Calculations on Ta$_{9}$In$_{3}$N$_{4}$ (P6$_{3}$/mcm, No. 193) with r2SCAN yield a compression modulus of 203 GPa.

Calculations on Pd$_{5}$PtTe$_{4}$ (C2, No. 5) with PBEsol yield a density of 9.89 g/cc, an energy relative to the most stable decomposition products of 1 meV atom⁻¹ and a density of states at the Fermi energy of 0.32 per eV per atom.

With RPBE, we obtain for the (0001) surface of NaNi2Pt4Au3 (R-3m) (slab: large) an oxygen adsorption energy calculated with the RPBE functional of 2.16 eV, a RPBE-calculated adsorption energy E$_{ads}$ for OOH of 3.89 eV and an O adsorption energy minus OOH adsorption energy (RPBE) of -1.72 eV.

Calculations on a (01$\bar{1}$5)-oriented Pt$_{5}$In$_{3}$ surface (R3m, No. 160) with r2SCAN yield a surface energy per unit area of 1.23 J m⁻².

Calculations on BeB2O4 (Cc) with r2SCAN yield an E$_{form}$ of -2.68 eV/atom.

With r2SCAN, we obtain for the (010) surface of CsKAl6O4N4 (C222) a surface energy per unit area of 0.20 J m⁻².

Calculations on a (11$\bar{2}$3)-oriented BiPdTe surface (P6$_{3}$/mmc, No. 194) with r2SCAN+rVV10 (remark: perhaps lowered by a distortion) yield a surface energy per unit area of 0.15 J m⁻².

Calculations on MgTiOsIr (F-43m) with r2SCAN yield a G of 97 GPa and a Young's modulus E of 252 GPa.

With r2SCAN, we obtain for Zr$_{4}$MoC$_{5}$ (I4/m, No. 87) an E$_{form}$ of -0.77 eV/atom.

Calculations on Ag$_{3}$AsO$_{4}$ (P$\bar{4}$3n, No. 218) with r2SCAN yield a net spin moment of 0.00 μ_B/atom.

With r2SCAN+D4, we obtain for a (001)-oriented AgTe surface (P$\bar{4}$2$_{1}$m, No. 113) a surface energy per unit area of 0.18 J m⁻².

Calculations on Bi$_{6}$CuHf$_{6}$S$_{19}$Cl$_{5}$ (P2$_{1}$/m, No. 11) with r2SCAN+rVV10 (remark: with most of the surface rearranged) yield an average surface energy γ$_{avg}$ of the Wulff particle of 0.31 J m⁻², a relative area of the most exposed facet family in the Wulff construction of 30 %, a flatness of the Wulff polyhedron of 1.13, an elongation ratio of the Wulff shape of 2.51, a sphericity Ψ of the equilibrium particle shape of 0.81 and a nanoparticle formation energy (size 5 nm) of -1.137 eV/atom.

With revTPSS, we obtain for breithauptite (NiSb) (P6$_{3}$/mmc, No. 194) a volume per atom of 17.1 Å3/atom. Experiment gives NiSb (P63/mmc) a volume of 17.28 Å³/atom (diffraction).

Calculations on interstitial H in TbMg$_{2}$ (P6$_{3}$/mmc, No. 194) with r2SCAN (remark: 4f moments left out) yield a H–host binding energy for a single guest atom of 0.59 eV, an effective volume of one added hydrogen atom of 1.8 Å^3 and a H-induced change in net cell magnetic moment (one atom added) of 0.00 Bohr magnetons.

With r2SCAN+rVV10, we obtain for IrOsSbTeSeS (Pca21) a density of 10.73 g/cc, an energy relative to the most stable decomposition products of 65 meV atom⁻¹ and an atomisation energy per atom of 4.93 eV/atom.

Calculations on Li2PtS2 (Cmc21) with derived from HSE06, and from the study of doping limits (r2SCAN, against HSE06's band edges) yield an energy difference between the n-type and p-type doping limits of 1.29 eV.